Simulation summary

TiMo<sub>2</sub>Al<sub>2</sub> (P4/mbm, #127), (110) in-plane biaxial strain of -2.4% by DFT (PBEsol) => cell volume per atom 15 A^3/atom
C2Cl4N3Bi (Cmcm) by rVV10 => cell volume per atom 20 A^3/atom
Cu<sub>4</sub>As<sub>6</sub>N<sub>12</sub>O (I-43m, #217) by DFT (PBEsol) => cell volume per atom 13 A^3/atom
Ti2IrSi2 (P4/mbm) by DFT (PBEsol) => cell volume per atom 14 A^3/atom
BaMgAgGa (R3m, #160), +2.4% [0001] uniaxial strain by N12 => cell volume per atom 28 A^3/atom
GaIn<sub>4</sub>P<sub>2</sub>As<sub>3</sub> (R3m, #160) by PET-OMat-S (machine-learned potential) => cell volume per atom 27 A^3/atom
CdSn<sub>3</sub>Se<sub>4</sub> (R-3m, #166), R3m ordering, 25% unlike pairs by DFT (r2SCAN) => cell volume per atom 26 A^3/atom
AgGaSe<sub>2</sub> (P-4m2, #115) by PBEsol+D3(BJ) => cell volume per atom 24 A^3/atom [experiment: AgGaSe2 (I-42d): volume 24.26 Å³/atom (diffraction)]
ilmenite-type CaSnO<sub>3</sub> by AM05 => cell volume per atom 14 A^3/atom [experiment: volume 13.29 Å³/atom (diffraction)]
Co<sub>2</sub>Ni<sub>3</sub>Pt<sub>5</sub>Cu<sub>6</sub> (P1, #1), P1 ordering, 41% unlike pairs by DFT (PBEsol) => cell volume per atom 12 A^3/atom
Hf<sub>3</sub>Rh<sub>2</sub>PtAl<sub>3</sub> (P-62m, #189) by MS-B86bl => cell volume per atom 17 A^3/atom
MgZnIn2 (R-3m) by DFT (r2SCAN) => cell volume per atom 22 A^3/atom
Mg2CdSn3O6 (Cm) by MACE-MPA-0+D3(BJ) (machine-learned potential) => cell volume per atom 18 A^3/atom
Co2NiAg3 (P3m1), +2% biaxial strain in the (0001) plane by EAM (force field) => cell volume per atom 15 A^3/atom
LiLa<sub>2</sub>AgO<sub>2</sub>Se<sub>2</sub> (P-4m2, #115) by hybrid DFT (HSE06) => cell volume per atom 19 A^3/atom
Pd<sub>3</sub>Si<sub>4</sub> (R-3m, #166) by PET-MAD-S 1.6 (machine-learned potential) => cell volume per atom 16 A^3/atom
Ag<sub>2</sub>GeTe<sub>3</sub> (Cmc2<sub>1</sub>, #36) by DFT (PBEsol) => cell volume per atom 30 A^3/atom
Ni<sub>4</sub>BSi (P4/mmm, #123) by DFT (PBEsol) => cell volume per atom 11 A^3/atom
SrCaPb<sub>2</sub>Te<sub>4</sub> (Imma, #74) by hybrid DFT (HSE06) => cell volume per atom 35 A^3/atom
La<sub>2</sub>Au<sub>3</sub>Al<sub>4</sub>Ge (P-4m2, #115), -1% [100] uniaxial strain by hybrid DFT (HSE06) => cell volume per atom 21 A^3/atom
Sr<sub>3</sub>Sc<sub>2</sub>O<sub>5</sub>Te (P4/mmm, #123) by SevenNet-l3i5 (machine-learned potential) => cell volume per atom 18 A^3/atom
C2H18CdN2O12S2 (P-1), -0.8% biaxial strain in the (001) plane by rVV10 => cell volume per atom 9 A^3/atom [experiment: unstrained C2H18CdN2O12S2 (P-1): volume 9.09 Å³/atom (293 K, diffraction)]
KYS2 (P63/mmc) by DFT (r2SCAN) => cell volume per atom 26 A^3/atom [experiment: KYS2 (R-3m): volume 25.54 Å³/atom (293 K, diffraction)]
Cu<sub>4</sub>SnGeTe<sub>6</sub> (Cm, #8), -0.5% [010] uniaxial strain by DFT (PBEsol) => cell volume per atom 27 A^3/atom
CsCdAlP<sub>2</sub> (C2/m, #12) by DFT (PBEsol) => cell volume per atom 28 A^3/atom
C6H8P2O4 (P21/c) by r2SCAN+D4 => cell volume per atom 12 A^3/atom
Al<sub>3</sub>PAs<sub>2</sub> (P-3m1, #164) by PBEsol+D3 => cell volume per atom 17 A^3/atom
NaCN (Cc), at 0.5 GPa by SOGGA => cell volume per atom 16 A^3/atom
In<sub>2</sub>Si<sub>2</sub>O<sub>7</sub> (P2<sub>1</sub>/m, #11), +1.5% [100] uniaxial strain by DFT (PBEsol) => cell volume per atom 12 A^3/atom [experiment: unstrained In2Si2O7 (C2/m): volume 11.89 Å³/atom (300 K, diffraction)]
Mo<sub>2</sub>Se<sub>3</sub>Te (P-1, #2), P-1 ordering, 46% unlike pairs by rVV10 => cell volume per atom 23 A^3/atom
W<sub>2</sub>Ir<sub>3</sub>Co<sub>3</sub> (P-6m2, #187), (11-20) in-plane biaxial strain of -1.5% by PET-OMat-S (machine-learned potential) => cell volume per atom 13 A^3/atom
MnIr<sub>2</sub> (Cmcm, #63) by SevenNet-0 (machine-learned potential) (remark: not the ground state) => cell volume per atom 14 A^3/atom